DFT results

| Compound | Symmetry | System | expt. | Functional | Result |
|---|---|---|---|---|---|
| ZrTa4C5 | I4/m | neutral interstitial O, 30-atom simulation cell | - | DFT (PBEsol) | density of states N(E) averaged over approximately EF ± 0.4 eV 0.279 states/eV per atom |
| (100)-oriented CSi2 surface | Imm2 | slab thickness = 6.4 Å | - | PET-OMat-S (machine-learned potential) | specific surface energy 1.6 J/m2 |
| (100)-oriented Li2CaSiO4 surface | I-42m | slab thickness = 12.6 Å | - | r2SCAN meta-GGA | specific surface energy 1.2 J/m2 |
| SnGe | P63mc | (10-10) surface, 11.2 Å film, hydrogen-capped | - | r2SCAN meta-GGA | electron affinity (EA) 3.8 eV |
| SnSi5C6 | P3m1 | Al-for-Sn substitution, substitution level 1/4 | - | SevenNet-l3i5 (machine-learned potential) | ΔE_sub -2.6 eV |
| MgSnO3 | C2/m | - | - | DFT (PBEsol) | formation energy per atom -2.1 eV atom⁻¹ |
| Si | - | - | volume 20.02 Å³/atom (298 K, diffraction) | DFT (PBE) | cell volume per atom 21 Å^3/atom |
| (110)-oriented ZnTe surface | - | slab thickness = 8.7 Å | ionisation energy 5.76 eV ((110) face) | HSE06@PBE | ionization energy 5.7 eV |